DFT results

rutile vanadium dioxide [P4₂/mnm] (collinear AFM, moments changing sign from one (110) plane to the next) was studied in WC, where its DOS within ~0.4 eV of E_F equals 0.708 states/eV per atom, its highest spin moment of any atom equals 0.691 Bohr magnetons and its energy relative to the ferromagnetically initialized configuration equals 67.87 meV per V atom. RuAl2 [Fddd] (-1% uniaxial strain along [100]) was studied in PET-MAD-S 1.6 (machine-learned potential), where its average volume per atom equals 14 A^3/atom. Fe₂MnNi₃ [P2/m] (+3% (001) biaxial strain, out-of-plane dimension fixed) was studied in DFT (PBE) (remark: doubtful), where its strain energy per atom equals 24.47 meV per atom. Ag₃Cu₂GaNi₂ [Pmmm] (at 3 gigapascals) was studied in DFT (PBE), where its Fermi-level density of states equals 0.296 states/eV per atom. As₂Br₂Na₃Sb [Fmm2] was studied in HSE06 hybrid DFT, where its calculated band gap E_g equals 0.0 eV. Ca₂N₂Zn [I4/mmm] (ε_[110] = -2.4%, uniaxial) was studied in DFT (PBE) (remark: doubtful), where its ε_s equals 16. Co₃Ir₄Ru [P2] ([001], [010] shear strain component = +4.5%) was studied in DFT (PBE), where its net magnetization equals 0.6 μB per atom. ordered Mg₀.₂₅Cd₀.₂₅Zn₀.₅O [Pm] was studied in DFT (PBE), where its calculated band gap E_g equals 0.8 eV. Within PBE+D3(BJ), CO₂Ti₂ [I4̄m2] (-1.2% isotropic strain within the (110) plane) is found to have an average volume per atom of 12 A^3/atom. Within vdW-DF-C09, ordered In₀.₅Ga₀.₅As₀.₅Sb₀.₅ [R3m] is found to have an average volume per atom of 29 A^3/atom. Within B3LYP, N₂RbScZn [P4̄m2] is found to have a calculated minimum vertical band gap of 3.254 eV. HfO₆Ti₂ [C2] was studied in SCAN (remark: doubtful: it includes the strain energy of another functional's geometry), where its formation energy from the elements equals -3.3 eV per atom. Within PBE+D3(BJ), Br₂Cl₂Nb [Cm] (at 6 gigapascals) is found to have an a-axis length of 11.13 Å, a unit cell dimension b of 6.746 Å, a lattice constant c of 7.985 Å, a mass density of 4.871 g/cm^3, a mean nearest-neighbour distance of 2.412 Å and a shortest Br–neighbor distance in the first coordination shell of 2.439 Å. Within DFT (PBE), 4H-silver [P6₃/mmc] ([11̄00], [0001] shear strain component = +6.75%) (remark: doubtful) is found to have a Fermi velocity averaged over the Fermi surface of 12.98 10⁵ m/s and a strain energy per atom of 5.604 meV per atom. CdInO₄Sc [R3m] (at 5 gigapascals) was studied in DFT (PBEsol), where its calculated minimum vertical band gap equals 1.343 eV. Within DFT (PBE), MoN (molybdenum mononitride) [P6₃/mmc] (ε_[112̄0] = -0.8%, uniaxial) is found to have a DOS within ~0.2 eV of E_F of 0.382 states/eV per atom. Within DFT (PBE), L12 Fe₃Ga [Pm3̄m] (spin-polarized, FM) is found to have a net magnetization of 1.8 μB per atom. Within PET-OMat-S (machine-learned potential), Sr2ZrVO6 [P4/mmm] (remark: without LO-TO splitting) is found to have a highest phonon wavenumber at q = 0 (without LO–TO splitting) of 789 cm-1. Within PET-OMat-S (machine-learned potential), rock-salt TiC [Fm-3m] (+1.5% biaxial strain in the (001) plane) is found to have an average volume per atom of 10 A^3/atom. As measured, unstrained TiC (Fm-3m) has a volume of 10.13 Å³/atom (diffraction). CoPtO2 [R-3m] was studied in DFT (PBEsol), where its average volume per atom equals 11 A^3/atom. ordered Sc₀.₅Al₁.₅BN₃ [P3m1] (at 8 gigapascals) was studied in SevenNet-l3i5 (machine-learned potential), where its average volume per atom equals 9 A^3/atom. TlPbBr3 [Pm-3m] was studied in revPBE+D3(BJ), where its average volume per atom equals 40 A^3/atom. Within DFT (PBE), LaBi3 [Pm-3m] is found to have a bulk modulus B of 52 GPa. Within GW (G₀W₀@PBEsol), PbSSeZn [P3m1] is found to have a calculated band gap E_g of 0.7 eV. Within DFT (PBEsol), perovskite rubidium manganese fluoride [Pm3̄m] (-1.5% isotropic strain within the (001) plane) is found to have an average volume per atom of 15 A^3/atom. ordered Sn₀.₂₅Ge₀.₂₅Si₀.₅O₂ [Pmmm] was studied in SevenNet-0 (machine-learned potential) (remark: without LO-TO splitting), where its highest phonon wavenumber at q = 0 (without LO–TO splitting) equals 904 cm-1. ordered Ga₀.₂Al₀.₈As [Cm] was studied in DFT (PBEsol) (remark: doubtful), where its effective mass of electrons equals 0.32 m₀. Br₈Pb₃Sn [P6̄m2] was studied in rev-vdW-DF2, where its average volume per atom equals 38 A^3/atom. Within DFT (PBEsol), Mo₅N₆Zr [C2/m] (+0.8% isotropic strain within the (001) plane) is found to have an average volume per atom of 10 A^3/atom. β-quartz silica (ε_[11̄00] = -1.2%, uniaxial) was studied in DFT (PBEsol), where its effective mass of electrons equals 0.52 m₀. In the lab, SiO2 (amorphous) shows an electron mass of 0.5 m_e (film, tunnelling effective mass, thermally grown thin oxide, Fowler-Nordheim tunnelling). Within r2SCAN meta-GGA, MgMn₆Sn₆ [P6/mmm] (remark: doubtful: it includes the strain energy of another functional's geometry) is found to have a formation energy from the elements of 0.0 eV per atom. Within PET-OMAD-S (machine-learned potential), CN₇Nb₈ [C2/m] is found to have a lowest zone-centre optic mode frequency (negative when imaginary) of 181.9 cm-1.